r2SCAN+D3(BJ) run on CdI2-type hafnium(IV) selenide (remark: doubtful) finished: c-axis component of the lattice thermal conductivity tensor at room temperature = 1.827 W/m-K
r2SCAN+D3(BJ) run on TiS2 in P63mc, +2.4% biaxial strain in the (0001) plane, other dimensions held finished: minimum optical phonon frequency ω_min at the Γ point (imaginary modes negative) = 26.82 cm-1
LDA run on monoclinic TaB₃ in C2/m, monoclinic, constrained to the VB₃ lattice finished: DOS near EF (about ±0.2 eV) = 0.090 states/eV per atom
PET-OMAD-S (machine-learned potential) run on rhombohedral GeSe in R3m finished: mean atomic volume = 22 A^3/atom [experiment: GeSe (Pnma): volume = 22.91 Å³/atom (diffraction)]
r2SCAN run on triclinic Ag₂ZnSnS₃Se in P1, triclinic finished: computed minimum direct band gap = 0.834 eV
PBEsol run on CuAl2-type Ta₂Ni, biaxially strained by +1% in the (100) plane finished: mean atomic volume = 15 A^3/atom [experiment: unstrained Ta2Ni (I4/mcm): volume = 15.69 Å³/atom (diffraction)]
DD-r2SCANH run on orthorhombic CdSiAsP in I2₁2₁2₁, orthorhombic, constrained to the ZnSiAsP lattice finished: computed band gap = 2.0 eV
LDA run on zinc orthosilicate phase II finished: mean atomic volume = 11 A^3/atom [experiment: Zn2SiO4 (R-3): volume = 12.46 Å³/atom (diffraction)]
HSE06 run on cubic ZnNiH₃ in Pm3̄m, cubic finished: computed band gap = 0.0 eV
PBEsol run on tetragonal hafnium diphosphide in P4/nmm, tetragonal finished: mean atomic volume = 16 A^3/atom
r2SCAN0 run on tetragonal Mg₄SSe₂Te in P4̄m2, tetragonal, uniaxial strain ∥ [110]: -0.8% finished: computed band gap = 3.8 eV
PBEsol run on trigonal Y₃HfAl₈ in P3m1, trigonal finished: mean atomic volume = 19 A^3/atom
rVV10 run on hexagonal B₆P₅N in P6̄2m, hexagonal finished: computed band gap = 0.4 eV
PBE0 run on BaSrFeTaO6 in F-43m (remark: not the ground state) finished: computed band gap = 3.6 eV
PBEsol run on tetragonal Rh₂PdAl in I4/mmm, tetragonal finished: minimum optical phonon frequency ω_min at the Γ point (imaginary modes negative) = 130.2 cm-1, phonon-limited basal-plane resistivity at room temperature = 37.24 uOhm cm, phonon-induced electrical resistivity in the c direction at room temperature = 53.05 uOhm cm, λ = 0.802, 300 K electron mean free path = 2.678 nm
optPBE-vdW run on tetragonal BaMnSn in P4/nmm, tetragonal finished: largest local magnetic moment (spin contribution) = 3.773 μB
vdW-DF-cx run on orthorhombic Cs₂SeS₂ in Cmc2₁, orthorhombic finished: mean atomic volume = 33 A^3/atom
HSE06 run on orthorhombic Al₄GaP₄As in Imm2, orthorhombic finished: computed band gap = 2.2 eV
PET-OMat-S (machine-learned potential) run on rhombohedral IrNiSn₄ in R3̄m, rhombohedral finished: shear modulus (VRH average) = 29.24 GPa, Hill-averaged Young's modulus = 79.06 GPa, elastic stiffness coefficient c11 = 122.9 GPa, elastic stiffness coefficient c12 = 71.06 GPa, elastic stiffness coefficient c13 = 72.39 GPa, elastic stiffness coefficient c33 = 124.5 GPa
HSE06 run on tetragonal LaMnSi₃ in I4mm, tetragonal finished: bulk elastic modulus = 106 GPa
r2SCAN run on rhombohedral Ga₅N₂As₃ in R3m, rhombohedral (remark: without LO-TO splitting) finished: top zone-centre optical mode = 627 cm-1
rVV10 run on trigonal SnIn₄S₇ in P3̄m1, trigonal finished: bulk elastic modulus = 43 GPa
HSE06+D3(BJ) run on triclinic In₃GaSe₄I₄ in P1, triclinic finished: hole conductivity effective mass (directional harmonic mean) = 0.510 m₀, shear modulus (VRH average) = 9.60 GPa, Hill-averaged Young's modulus = 24.73 GPa, maximum zone-centre phonon frequency ω_max of the modelled cell = 260.2 cm-1, formation energy referenced to the C2/m phases of GaSeI and InSeI = 3.329 meV/atom, νH = 0.288
PBEsol run on monoclinic Ti₈ZnPt₃ in C2/m, monoclinic finished: bulk elastic modulus = 163 GPa
LAK run on tetragonal SrCa₂CuN in P4/mmm, tetragonal finished: DOS near EF (about ±0.2 eV) = 0.567 states/eV per atom
LDA run on orthorhombic YCo₂Ni₂Sn in Cmmm, orthorhombic finished: net magnetization = 0.3 μB/atom
r2SCAN run on monoclinic V₄S₃O₃ in C2, monoclinic finished: ΔEf = -1.7 eV per atom
M06 run on CdHfN2 in R-3m, on the lattice of MgHfN2 finished: computed band gap = 3.9 eV
HSE06 run on monoclinic K₂GeBr₄ in C2/m, monoclinic, biaxially strained by -0.5% in the (001) plane finished: computed band gap = 3.2 eV
PBEsol run on Hg3MgZn3Se7 in P1 finished: computed band gap = 0.3 eV
HSE06 run on rhombohedral Zn₅SSe₂Te₂ in R3m, rhombohedral finished: computed band gap = 1.5 eV
r2SCAN+rVV10 run on orthorhombic ScMoN₃ in Ama2, orthorhombic, biaxially strained by +3% in the (100) plane finished: computed band gap = 1.1 eV